First-principles data

- ScSr2VO6 [No. 123]: GGA-PBE volume per atom 12.6 Å³ per atom
- α-quartz-type GaAsO4 [P3121], +0.8% biaxial strain in the (10-10) plane: PET-MAD-S 1.6 (machine-learned potential) volume per atom 13.9 Å³ per atom [experiment: unstrained GaAsO4 (P3121): volume = 13.61 Å³/atom (173 K, diffraction)]
- TiN: revTPSS volume per atom 9.5 Å³ per atom [experiment: volume = 9.49 Å³/atom (diffraction)]
- TaNbN2 [Pmma], +1% uniaxial strain along [010]: GGA-PBE volume per atom 10.8 Å³ per atom